First-principles data

- NbGe2 (space group I4/mmm): r2SCAN average volume per atom 16 Å³ per atom
- GeSi5 (space group P3m1), -1.5% biaxial strain in the (0001) plane: PBEsol average volume per atom 20 Å³ per atom
- NaLiMgS2 (space group P3m1): vdW-DF2 average volume per atom 21 Å³ per atom
- CdHg3Te2Se2 (space group C2): PBEsol average volume per atom 31 Å³ per atom
- Ba2SnF8 (space group C2/m): PBEsol average volume per atom 18 Å³ per atom
- AgInSe2 (space group R3m): r2SCAN average volume per atom 28 Å³ per atom [experiment: AgInSe2 (I-42d): volume = 27.00 Å³/atom (diffraction)]
- LaAlPAs (space group P-4m2): LDA average volume per atom 28 Å³ per atom
- SnGe3Se4 (space group P3m1): BEEF-vdW (remark: doubtful: it relaxed to a cell whose proportions differ from the given one's by over 8%) average volume per atom 30 Å³ per atom
- Ag2Ga2SSe3 (space group C2): HISS average volume per atom 24 Å³ per atom
- SrHg2Si2 (space group I4/mmm): PBEsol average volume per atom 23 Å³ per atom
- 3R-MoSe2, [1-100] axis strained uniaxially by +1.5%: HSE06+D3 average volume per atom 20 Å³ per atom
- GaAs (space group P6_3/mmc): LDA average volume per atom 19 Å³ per atom [experiment: GaAs (F-43m): volume = 22.59 Å³/atom (diffraction)]
- HfZrLiAg (space group P4mm): optB86b-vdW average volume per atom 19 Å³ per atom
- RePt8 (space group I4/mmm): BEEF-vdW average volume per atom 16 Å³ per atom
- Ti3Mo3PtAl (space group R3): TM average volume per atom 15 Å³ per atom
- PdInSn (space group Ima2): HSE06 average volume per atom 20 Å³ per atom
- Mg3NiO4 (space group Pm-3m), [110] axis strained uniaxially by -1.5%: rigid-ion Morse (force field) average volume per atom 9 Å³ per atom
- LaSrMgIn (space group F-43m): BEEF-vdW average volume per atom 33 Å³ per atom
- HfZrO4 (space group P-4m2), at 2.5 GPa: PET-MAD-S 1.6 (machine-learned potential) average volume per atom 11 Å³ per atom
- CrB (space group Pnma): PBEsol average volume per atom 8 Å³ per atom [experiment: CrB (Cmcm): volume = 8.55 Å³/atom (diffraction)]
- BaZnOS (space group P6_3mc): MACE-MPA-0+D3(BJ) (machine-learned potential) average volume per atom 22 Å³ per atom [experiment: BaZnOS (Cmcm): volume = 19.47 Å³/atom (240 K, diffraction)]
- Cu2ZrTe3 (space group C2/m): HSEsol average volume per atom 24 Å³ per atom
- RbCsO (space group F-43m): r2SCAN average volume per atom 28 Å³ per atom
- MnTl12 (space group Im-3): HSE06 average volume per atom 30 Å³ per atom
- Ti2Si (space group P-62m): PBEsol average volume per atom 15 Å³ per atom
- SrMgIn2Zn2 (space group P-3m1): optB88-vdW average volume per atom 24 Å³ per atom
- MgCdPb4S2Se4 (space group Cm): PBEsol average volume per atom 27 Å³ per atom
- MgTiTa (space group P4/nmm): SG4 average volume per atom 19 Å³ per atom
- W3RhAl4 (space group Cmmm): BEEF-vdW average volume per atom 15 Å³ per atom
- Al6BAs7 (space group R3m): r2SCAN average volume per atom 22 Å³ per atom
- Nb2Pd3 (space group Immm): r2SCAN+SOC average volume per atom 16 Å³ per atom
- Ca2AsCl (space group P4/mmm): HSE06 average volume per atom 26 Å³ per atom